DFT results

* Tl6FeO4 (space group P63mc): r2SCAN magnetic moment per atom 0.36 Bohr magnetons per atom
* D03 Fe3Si: r2SCAN magnetic moment per atom 1.53 Bohr magnetons per atom; vs measured: net moment = 1.2 μB/atom (roughly)
* Ni (space group Fm-3m): r2SCAN magnetic moment per atom 0.68 Bohr magnetons per atom; vs measured: saturation moment per atom = 0.6155 μB
* CoNiB (space group Ima2), -0.5% biaxial strain in the (001) plane: PBE magnetic moment per atom 0.19 Bohr magnetons per atom
* Pr2ZnTiO6 (space group Fm-3m, No. 225): PBEsol (remark: doubtful) magnetic moment per atom 0.40 Bohr magnetons per atom
* Fe2CrSi2O8 (space group P-1): PBE+U magnetic moment per atom 0.08 Bohr magnetons per atom
* InSbNi2O6 (space group R3, No. 146), (0001) plane strained biaxially by -1%: PW91+U magnetic moment per atom 0.00 Bohr magnetons per atom
* YNdO3 (space group P3m1, No. 156), pressurized to 4 GPa: PBE magnetic moment per atom 0.60 Bohr magnetons per atom
* LaCeBr6 (space group P-6, No. 174), +1% axial strain in the [11-20] direction: PBE+D3(BJ)+U magnetic moment per atom 0.12 Bohr magnetons per atom
* K2MgCrF6 (space group I4/mmm), at 5 GPa: PBEsol magnetic moment per atom 0.40 Bohr magnetons per atom
* Ca2RuO4 (space group Cmce, No. 64), +0.75% axial strain in the [010] direction: PBEsol magnetic moment per atom 0.17 Bohr magnetons per atom
* SrMnF5 (space group P212121): r2SCAN magnetic moment per atom 0.57 Bohr magnetons per atom
* WCoNi2 (space group Pmmm, No. 47): LDA (VWN) (remark: not the ground state) magnetic moment per atom 0.00 Bohr magnetons per atom
* ordered Mn3Al0.5Ga0.5C (space group Fm-3m, No. 225), +1.6% axial strain in the [111] direction: r2SCAN magnetic moment per atom 1.68 Bohr magnetons per atom
* RuCo3 (space group R-3m, No. 166), (0001) plane strained biaxially by -1%: PBE magnetic moment per atom 1.04 Bohr magnetons per atom
* V3MoO6 (space group R3, No. 146): HSE06 (remark: doubtful) magnetic moment per atom 0.30 Bohr magnetons per atom
* ordered GdGa0.5Al0.5O3 (space group R-3, No. 148): PBE magnetic moment per atom 1.40 Bohr magnetons per atom
* Sr2CaMn4O8 (space group Cmmm, No. 65): r2SCAN magnetic moment per atom 1.14 Bohr magnetons per atom
* L12 Ni3Ga: rSCAN magnetic moment per atom 0.24 Bohr magnetons per atom; vs measured: Ni3Ga (Pm-3m): saturation moment per atom = 0.029 μB (doped with 0.1 at.% Fe; printed per Fe atom, magnetization)
* WV3O8 (space group Cmmm): optB88-vdW+U magnetic moment per atom 0.42 Bohr magnetons per atom
* K3LiFe2F9 (space group P4/mmm): r2SCAN magnetic moment per atom 0.00 Bohr magnetons per atom
* Cs2AuMnCl6 (space group P-3m1, No. 164), pressurized to 2 GPa: PBE magnetic moment per atom 0.40 Bohr magnetons per atom
* Zn2FeSi (space group Fm-3m, No. 225), pressurized to 12 GPa: LDA magnetic moment per atom 0.09 Bohr magnetons per atom
* ReNa2Cl6 (space group R-3): rVV10 (remark: not the ground state) magnetic moment per atom 0.33 Bohr magnetons per atom